Simulation summary

[PET-OMAD-S (machine-learned potential)] CsSr4 (space group R-3m): elastic constant C44 = 3.74 GPa, Poisson's ratio (Hill average) = 0.270, longitudinal speed of sound in a polycrystal = 2.308 km/s, transverse speed of sound in a polycrystal = 1.296 km/s, elastic Debye temperature = 111.3 K
[DFT-PBEsol] NbCu (space group P4/mmm): volume = 14.6 Å³/atom
[DFT (LDA)] molybdenum dioxide (space group Fd-3m) (remark: doubtful: it includes the strain energy of another functional's geometry): formation energy = -2.00 eV/atom [expt.: MoO2 (monoclinic, P21/c): formation enthalpy = -587.3 kJ/mol (298 K)]
[DFT-PBE] Hf2ZrV (space group Imm2), -0.5% biaxial strain in the (001) plane: magnetic moment = 0.40 μB/atom
[DFT-PBEsol] Bi2ScFeO6 (space group R3), +3% biaxial strain in the (11-20) plane, other dimensions held: mean distance to the nearest neighbour = 2.054 Å, shortest distance from Sc to its first shell of neighbours = 2.047 Å, longest distance from Sc to its first shell of neighbours = 2.252 Å
[DFT-PBEsol] tetragonal dimanganese antimonide: magnetic moment = 0.00 μB/atom [expt.: saturation moment per atom = 0.624 μB]
[GFN1-xTB (tight binding)] lithium-intercalated graphite (LiC6), (0001) in-plane biaxial strain of -1.5%: volume = 8.3 Å³/atom
[DFT-PBEsol] Cd3SeTe2 (space group Cm): energy relative to the Cm order with 39% unlike pairs = -1.177 meV/atom
[PBE+D3] trigonal Se (space group P3221): volume = 25.7 Å³/atom [expt.: volume = 27.10 Å³/atom (diffraction)]
[DFT (LDA)] ordered In0.4Ga0.6As (space group R3m), (0001) in-plane biaxial strain of +1%: calculated band gap = 0.00 eV [expt.: In0.4Ga0.6As (alloy, F-43m): band gap = 0.9 eV (polycrystal, direct, n-type, extrapolated to 0 K, optical absorption)]
[SevenNet-l3i5+D3(BJ) (machine-learned potential)] CeCuSiH (space group P-3m1): formation energy = -0.54 eV/atom
[LDA (VWN)+SOC] tantalum ditelluride (space group R-3m): density of states within about 0.2 eV of the Fermi level = 0.675 states/eV per atom, mean Fermi velocity = 4.623 10⁵ m/s
[PBE+D3(BJ)] Al4Te2SeS (space group P3m1), at 1 gigapascals (remark: doubtful): mean electronic relative permittivity = 8.049
[SevenNet-l3i5 (machine-learned potential)] Ba3TaTi2O9 (space group P4/mmm): volume = 13.6 Å³/atom
[DFT-PBE] ordered W0.125Mo0.875 (space group P2/m), (100) in-plane biaxial strain of +2.4%: density of states within about 0.2 eV of the Fermi level = 0.626 states/eV per atom
[DFT-PBE] Co2PdPtCu4 (space group P4mm): magnetic moment = 0.48 μB/atom